Calculated properties

B3PW91 run on ordered InTe₀.₅Se₀.₂₅S₀.₂₅ [R3m], (0001) biaxial strain, ε = +2.25% finished: calculated direct gap E_g,dir = 0.840 eV
HSE06 run on BaSrLaTaO6 [Cm], +3% uniaxial strain along [001] finished: calculated direct gap E_g,dir = 5.285 eV, ΔE vs. the undeformed cell = 7.438 meV per atom, uniaxial stress σ (positive in tension) = 5.154 GPa
HSE06+D3 run on C12H12N2Te2 [P-1] finished: calculated direct gap E_g,dir = 2.273 eV
BLYP run on Sr₂Ca₂SbBiO [I4mm] finished: calculated direct gap E_g,dir = 1.048 eV
HSE06+D3 run on SiP₂O₆F₂ [P3̄], (0001) biaxial strain, ε = +0.75% finished: calculated direct gap E_g,dir = 8.702 eV, ΔE vs. the undeformed cell = 0.365 meV per atom, ⟨σ_∥⟩ (tension positive) = 1.001 GPa
MGGAC run on C54H58Sn2 [P-1] finished: calculated direct gap E_g,dir = 0.848 eV
PBEsol+D3 run on KTlCdSnTe₄ [I222] finished: calculated direct gap E_g,dir = 0.895 eV
r2SCAN run on ordered Hg₀.₂Zn₀.₈Se₀.₂Te₀.₈ [Cm], pressurized to 1.5 GPa finished: calculated direct gap E_g,dir = 1.022 eV
HSE06+D3(BJ) run on C₆H₃F₃ [C2/c], pressurized to 6 GPa finished: calculated direct gap E_g,dir = 5.343 eV
r2SCAN+rVV10 run on TeBr [C2/m], strained +3.38% in shear between [010] and [100] finished: calculated direct gap E_g,dir = 1.157 eV
HSE06 run on Sr3CdSb2O9 [P-3m1], on the lattice of Sr3ZnSb2O9 finished: calculated direct gap E_g,dir = 2.991 eV
PBEsol run on ordered Mg₀.₅Zn₀.₅S₀.₅Se₀.₅ [Pm], +1.6% biaxial strain parallel to (001), zero out-of-plane strain finished: calculated direct gap E_g,dir = 1.855 eV
v2-sregTM run on CuInC₄N₄ [P4̄3m] finished: calculated direct gap E_g,dir = 3.206 eV
HSE06 run on Cd3MgS3Se [P4/mmm] finished: calculated direct gap E_g,dir = 1.690 eV
DD-PBE0 run on ScInGaAlSe₆ [R3] finished: calculated direct gap E_g,dir = 1.632 eV
HSE06 run on PbZn3SSe3 [P3m1], on the lattice of PbCd3SSe3 finished: calculated direct gap E_g,dir = 1.790 eV, directional harmonic mean hole mass ⟨1/m_h*⟩⁻¹ = 0.759 m_e
PBEsol+SOC run on Rb₃CoH₆ [Fm3̄m] finished: calculated direct gap E_g,dir = 1.852 eV
HSE06 run on Zr2Hf2S7Se [Cm], at 4 GPa finished: calculated direct gap E_g,dir = 0.881 eV
rVV10 run on CClSb [I4mm], pressurized to 1.5 GPa finished: calculated direct gap E_g,dir = 1.613 eV
HSE06+D3(BJ) run on C₄H₃ClN₂ [P2₁/c] finished: calculated direct gap E_g,dir = 4.778 eV
QSGW run on ordered Sn₀.₅Si₀.₅O₂ [Cmmm] finished: calculated direct gap E_g,dir = 5.848 eV
HSE06 run on ordered Mg₀.₂₅Zn₀.₇₅S [R3m] finished: calculated direct gap E_g,dir = 3.462 eV [observed: Mg0.25Zn0.75S (alloy, P63mc): band gap = 3.95 eV (film, 300 K, optical transmission)]
HSE06+D3(BJ) run on C₈H₈BrNSe₂ [P2₁] finished: calculated direct gap E_g,dir = 2.290 eV, directional harmonic mean hole mass ⟨1/m_h*⟩⁻¹ = 3.056 m_e
HSE06 run on PbSiAs₂ [I4̄2d] finished: calculated direct gap E_g,dir = 0.490 eV
evGW@r2SCAN run on C₈H₄N₂ [P2₁/c], pressurized to 4.5 GPa finished: calculated direct gap E_g,dir = 5.378 eV
GW (G0W0@r2SCAN) run on BeZn3S2Se2 [R3m] finished: calculated direct gap E_g,dir = 3.293 eV
LDA run on GeSb₄S₇ [P3̄m1], (0001) biaxial strain, ε = -0.75% finished: calculated direct gap E_g,dir = 0.377 eV
PBEsol run on CdSnZn2Te4 [I-4], +1.5% biaxial strain in the (001) plane finished: calculated direct gap E_g,dir = 1.276 eV
PBE0 run on Sb₂S₇ [P1̄], -3% biaxial strain parallel to (001), zero out-of-plane strain finished: calculated direct gap E_g,dir = 2.665 eV
rVV10 run on C7H9NO2S [P1], +1.5% biaxial strain in the (100) plane, other dimensions held (remark: doubtful: the cell isn't fully relaxed) finished: calculated direct gap E_g,dir = 3.989 eV
PBEsol run on Mg₂Zn₄SeTe₅ [P3m1], in the Cd₂Zn₄SeTe₅ lattice finished: calculated direct gap E_g,dir = 0.767 eV
LDA run on As₅P, sheet, ε_biax = +3% in plane finished: calculated direct gap E_g,dir = 0.253 eV